DFT results

* CoAl2O4 in Fd-3m, +3.6% biaxial strain in the (001) plane: PBEsol calculated direct band gap 0.865 eV; vs measured: CoAl2O4 (Fd-3m): band gap 3.9 eV (powder, nanostructure, diffuse reflectance)
* hexagonal GeSiO4 in P63, at 6 GPa: PBE0@PBE calculated direct band gap 7.226 eV